Simulation summary

Task: estimate the MACE-MPA-0 (machine-learned potential) result for tetragonal CuH₂InO₂ (P4̄m2).
Answer: V/N 12 Å3/atom

Q: What does DFT (PBEsol) give for cubic Cd₃Y (Fm3̄m) (at 3 gigapascals)?
A: The V/N is 21 Å3/atom.
As measured, Cd3Y (Fm-3m) at ambient pressure has a volume of 25.45 Å³/atom (diffraction).

Task: estimate the PET-OMAD-S (machine-learned potential) result for monoclinic CGe₃Si₄ (Pm).
Answer: V/N 18 Å3/atom

Task: estimate the revPBE result for cubic InO₃Sc (Pm3̄m).
Answer: V/N 14 Å3/atom